DFT results

DFT-r2SCAN gives ThRuI (P-3m1) (remark: the magnetic order is undecided) a magnetic moment of 0.04 μB per atom.
DFT-PBE gives Ba3AlS4Cl (I4/mcm) a volume of 27.3 Å³ per atom. Experiment gives Ba3AlS4Cl (Pnma) a volume of 27.31 Å³/atom (296 K, diffraction).
DFT-PBEsol predicts that Ba2CaMoO6 (I4/m) has a density of 5.82 g/cm³.
DFT-PBE gives Hg2WMoF6 (Fm-3m) a formation energy of -1.38 eV per atom.
r2SCAN+rVV10 gives Cs4Cu2Fe4O9 (P-1) a volume of 18.7 Å³ per atom.
DFT-r2SCAN predicts that ytterbium arsenate (YbAsO4) (I41/a) has a volume of 11.3 Å³ per atom. Experiment gives YbAsO4 (I41/amd) a volume of 12.64 Å³/atom (293 K, diffraction).
DFT-r2SCAN predicts that LaCu (Pm-3m) has a density of 6.92 g/cm³, an energy above competing phases of 52 meV/atom, a cohesive energy of 4.02 eV/atom and a states at Fermi level of 0.68 per eV per atom.
DFT-PBE gives Tl2LaF5 (C2/c) a density of 6.51 g/cm³, an energy above competing phases of 17 meV/atom and a cohesive energy of 4.67 eV/atom.
DFT-r2SCAN gives LiTiNiAl (F-43m) a magnetic moment of 0.00 μB per atom.
DFT-PBE predicts that CsAlSnSe3 (Cmc21) has a formation energy of -0.88 eV per atom.
DFT-r2SCAN predicts that LiAsSe (P2/c) has a density of 3.73 g/cm³ and a cohesive energy of 3.04 eV/atom.
r2SCAN+rVV10 gives mercury(I) oxide (Hg2O) (P21/c) a volume of 19.0 Å³ per atom.